First-principles data

TiMoCSi (space group R3m) | PET-OMat-S (machine-learned potential) | single-crystal elastic constant C11: 240.9 GPa | single-crystal elastic constant C12: 121.7 GPa | single-crystal elastic constant C13: 150.2 GPa | single-crystal elastic constant C33: 259.1 GPa | single-crystal elastic constant C44: -4.53 GPa
Ir2ZnGa2 (space group I4/mmm) | SevenNet-l3i5 (machine-learned potential) | single-crystal elastic constant C11: 94.04 GPa | single-crystal elastic constant C12: 141.2 GPa | single-crystal elastic constant C13: 140.8 GPa | single-crystal elastic constant C33: 317.9 GPa | single-crystal elastic constant C44: -12.09 GPa
Na4Zn2CS2 (space group P4/mmm) | PBE (remark: doubtful: the cell is unstable against strain in DFT) | single-crystal elastic constant C11: 42.23 GPa | single-crystal elastic constant C12: 53.63 GPa | single-crystal elastic constant C13: 11.82 GPa | single-crystal elastic constant C33: 58.98 GPa | single-crystal elastic constant C44: 11.32 GPa
Ag3Au3Sn2 (space group R3m) | PET-OMat-S (machine-learned potential) | single-crystal elastic constant C11: 101.7 GPa | single-crystal elastic constant C12: 78.31 GPa | single-crystal elastic constant C13: 65.86 GPa | single-crystal elastic constant C33: 113.7 GPa | single-crystal elastic constant C44: 1.55 GPa
LaHf3Bi5 (space group P-62m) | PET-OMat-S (machine-learned potential) | single-crystal elastic constant C11: 42.32 GPa | single-crystal elastic constant C12: 48.45 GPa | single-crystal elastic constant C13: 31.02 GPa | single-crystal elastic constant C33: 40.22 GPa | single-crystal elastic constant C44: 9.79 GPa
BaZnO2 (space group P3m1), under 0.5 GPa pressure | PBE | single-crystal elastic constant C11: -227.8 GPa | single-crystal elastic constant C12: 339.1 GPa | single-crystal elastic constant C13: 51.01 GPa | single-crystal elastic constant C33: 141.3 GPa | single-crystal elastic constant C44: -26.09 GPa
fcc Fe (space group Fm-3m) | r2SCAN (remark: not the ground state; doubtful) | single-crystal elastic constant C11: 93.99 GPa | single-crystal elastic constant C12: 189.4 GPa | single-crystal elastic constant C44: 69.08 GPa; vs experimental value: C11 154 GPa (γ (fcc), single crystal, 1428 K, adiabatic, approximate), C12 122 GPa (γ (fcc), single crystal, 1428 K, adiabatic, approximate), C44 77 GPa (fcc, 1428 K)
Nb, under 2 GPa pressure | MACE-MPA-0 (machine-learned potential) | single-crystal elastic constant C11: 246.9 GPa | single-crystal elastic constant C12: 129.9 GPa | single-crystal elastic constant C44: -17.16 GPa; vs experimental value: Nb (bcc, Im-3m) at ambient pressure: C11 246.5 GPa, C12 134.5 GPa (single crystal, 300 K, adiabatic), C44 28.73 GPa (single crystal, 300 K)
CdGeCO (space group P3m1) | MACE-MPA-0 (machine-learned potential) | single-crystal elastic constant C11: 73.79 GPa | single-crystal elastic constant C12: 117.3 GPa | single-crystal elastic constant C13: 84.09 GPa | single-crystal elastic constant C33: 199.7 GPa | single-crystal elastic constant C44: 24.11 GPa
PbSnCO (space group P3m1) | rev-vdW-DF2 (remark: doubtful: the cell is unstable against strain in DFT) | single-crystal elastic constant C11: 136.9 GPa | single-crystal elastic constant C12: 50.96 GPa | single-crystal elastic constant C13: 46.65 GPa | single-crystal elastic constant C33: 90.43 GPa | single-crystal elastic constant C44: -48.95 GPa
bcc Ti | r2SCAN (remark: doubtful: the cell is unstable against strain in DFT) | single-crystal elastic constant C11: 89.44 GPa | single-crystal elastic constant C12: 124.0 GPa | single-crystal elastic constant C44: 43.67 GPa
Ba2Zr2N3F3 (space group P-4m2) | PET-MAD-S 1.6+D3(BJ) (machine-learned potential) | single-crystal elastic constant C11: 213.6 GPa | single-crystal elastic constant C12: 84.48 GPa | single-crystal elastic constant C13: 63.47 GPa | single-crystal elastic constant C33: 218.5 GPa | single-crystal elastic constant C44: -152.8 GPa
Ni (space group Fm-3m) | PBEsol (remark: doubtful) | single-crystal elastic constant C11: 313.4 GPa | single-crystal elastic constant C12: 184.7 GPa | ν (Hill average): 0.299 | longitudinal wave velocity of the polycrystalline aggregate: 6.264 km s⁻¹; vs experimental value: C11 244 GPa (fcc, single crystal), C12 155 GPa (single crystal, mean of published measurements), Poisson's ratio 0.312 (293 K, unmagnetised, soft), longitudinal speed of sound 5.6 km/s (isotropic)
YScO3 (space group P3m1) | PET-OMat-S (machine-learned potential) (remark: doubtful: the cell is unstable against strain in DFT) | single-crystal elastic constant C11: 241.1 GPa | single-crystal elastic constant C12: 148.1 GPa | single-crystal elastic constant C13: 90.72 GPa | single-crystal elastic constant C33: 149.6 GPa | single-crystal elastic constant C44: 68.75 GPa
Ti2GaP3 (space group P-6m2) | PET-OMat-S (machine-learned potential) (remark: doubtful: the cell is unstable against strain in DFT) | single-crystal elastic constant C11: 150.3 GPa | single-crystal elastic constant C12: 54.99 GPa | single-crystal elastic constant C13: 77.61 GPa | single-crystal elastic constant C33: 116.1 GPa | single-crystal elastic constant C44: -108.8 GPa
Ti3SiGe4 (space group P-43m) | PBE (remark: doubtful: the cell is unstable against strain in DFT) | single-crystal elastic constant C11: 62.38 GPa | single-crystal elastic constant C12: 61.30 GPa | single-crystal elastic constant C44: -7.90 GPa
PbBeS2 (space group R-3m) | MACE-MPA-0 (machine-learned potential) | single-crystal elastic constant C11: 49.95 GPa | single-crystal elastic constant C12: 118.3 GPa | single-crystal elastic constant C13: 46.00 GPa | single-crystal elastic constant C33: 167.7 GPa | single-crystal elastic constant C44: 17.78 GPa
ZnPbSSe (space group R3m) | PET-MAD-S 1.6 (machine-learned potential) | single-crystal elastic constant C11: 74.55 GPa | single-crystal elastic constant C12: 43.63 GPa | single-crystal elastic constant C13: 5.00 GPa | single-crystal elastic constant C33: 17.72 GPa | single-crystal elastic constant C44: -2.46 GPa
Al2LuScO6 (space group P-6m2) | PBEsol (remark: doubtful: the cell is unstable against strain in DFT) | single-crystal elastic constant C11: 220.2 GPa | single-crystal elastic constant C12: 286.8 GPa | single-crystal elastic constant C13: 71.25 GPa | single-crystal elastic constant C33: 265.1 GPa | single-crystal elastic constant C44: 63.03 GPa
BiSH (space group P4/nmm) | SevenNet-0 (machine-learned potential) (remark: doubtful: it relaxed to a cell whose proportions differ from the given one's by over 8%) | single-crystal elastic constant C11: 135.9 GPa | single-crystal elastic constant C12: 73.19 GPa | single-crystal elastic constant C13: 92.94 GPa | single-crystal elastic constant C33: 111.1 GPa | single-crystal elastic constant C44: -4.97 GPa
Mn2AuGa (space group P4/mmm) | MACE-MPA-0 (machine-learned potential) | single-crystal elastic constant C11: 80.11 GPa | single-crystal elastic constant C12: 109.2 GPa | single-crystal elastic constant C13: 84.27 GPa | single-crystal elastic constant C33: 127.7 GPa | single-crystal elastic constant C44: 57.00 GPa
MoSnS4 (space group P-6m2) | r2SCAN+D3(BJ) (remark: doubtful: the cell is unstable against strain in DFT) | single-crystal elastic constant C11: 193.7 GPa | single-crystal elastic constant C12: 60.40 GPa | single-crystal elastic constant C13: 8.51 GPa | single-crystal elastic constant C33: 43.41 GPa | single-crystal elastic constant C44: -99.86 GPa
ZrNbO4 (space group P-4m2) | MACE-MPA-0 (machine-learned potential) | single-crystal elastic constant C11: 314.8 GPa | single-crystal elastic constant C12: 225.0 GPa | single-crystal elastic constant C13: 83.53 GPa | single-crystal elastic constant C33: 280.4 GPa | single-crystal elastic constant C44: -36.12 GPa
Ta4Ge3C (space group P-43m) | PET-MAD-S 1.6 (machine-learned potential) | single-crystal elastic constant C11: 116.2 GPa | single-crystal elastic constant C12: 112.5 GPa | single-crystal elastic constant C44: -5.70 GPa
PtCu2 (space group Fm-3m) | PBE | single-crystal elastic constant C11: 118.3 GPa | single-crystal elastic constant C12: 120.5 GPa | single-crystal elastic constant C44: -13.05 GPa
TiVSi (space group R3m) | PET-OMat-S (machine-learned potential) | single-crystal elastic constant C11: 128.8 GPa | single-crystal elastic constant C12: 140.1 GPa | single-crystal elastic constant C13: 103.9 GPa | single-crystal elastic constant C33: 187.9 GPa | single-crystal elastic constant C44: 9.56 GPa
LaAlSc2O6 (space group P-3m1) | SevenNet-0 (machine-learned potential) | single-crystal elastic constant C11: 172.6 GPa | single-crystal elastic constant C12: 186.0 GPa | single-crystal elastic constant C13: 112.7 GPa | single-crystal elastic constant C33: 220.3 GPa | single-crystal elastic constant C44: 63.46 GPa
Cu2NiBi (space group Fm-3m) | SevenNet-l3i5 (machine-learned potential) (remark: doubtful: the cell is unstable against strain in DFT) | single-crystal elastic constant C11: 81.49 GPa | single-crystal elastic constant C12: 118.7 GPa | single-crystal elastic constant C44: 17.35 GPa
AgCoO2 (space group R-3m) | LDA (remark: doubtful: the cell is unstable against strain in DFT) | single-crystal elastic constant C11: 343.1 GPa | single-crystal elastic constant C12: 145.5 GPa | single-crystal elastic constant C13: 87.46 GPa | single-crystal elastic constant C33: 162.6 GPa | single-crystal elastic constant C44: -23.72 GPa
Ag2BiAsO6 (space group R3) | MACE-MPA-0 (machine-learned potential) (remark: doubtful: it relaxed to a cell whose proportions differ from the given one's by over 8%) | single-crystal elastic constant C11: 122.9 GPa | single-crystal elastic constant C12: 60.03 GPa | single-crystal elastic constant C13: 40.61 GPa | single-crystal elastic constant C33: 65.66 GPa | single-crystal elastic constant C44: -6.39 GPa
PbZn2PBi (space group P4mm) | PET-OMAD-S (machine-learned potential) | single-crystal elastic constant C11: 47.49 GPa | single-crystal elastic constant C12: 27.99 GPa | single-crystal elastic constant C13: 39.75 GPa | single-crystal elastic constant C33: 67.89 GPa | single-crystal elastic constant C44: -7.90 GPa
AsGa2AlN4 (space group P-42m) | PET-OMat-S (machine-learned potential) | single-crystal elastic constant C11: 197.7 GPa | single-crystal elastic constant C12: 115.0 GPa | single-crystal elastic constant C13: 113.0 GPa | single-crystal elastic constant C33: 187.1 GPa | single-crystal elastic constant C44: -122.4 GPa